Calculated properties

r²SCAN+D3(BJ) gives Sn2SiGeO8 in Pmmm (+1% uniaxial strain along [100]) an electron effective mass of 0.25 mₑ. HSEsol gives Ga2AlB3N6 in #174 a calculated energy band gap of 3.79 eV. GFN1-xTB (tight binding) gives W2Mo2Se7Te in #156 (-3% biaxial strain parallel to (0001)) an orientationally averaged effective hole mass (harmonic average) of 0.575 mₑ, an energy relative to the unstrained structure of 19.98 meV atom⁻¹ and a half-trace of the in-plane stress tensor (compression negative) of -5.932 GPa. Experiment gives HfO2 (monoclinic, P21/c) a smallest direct gap of 5.61 eV (powder, 300 K, diffuse reflectance). r²SCAN+rVV10 gives cubic HfO2 a calculated direct gap E_g,dir of 4.322 eV.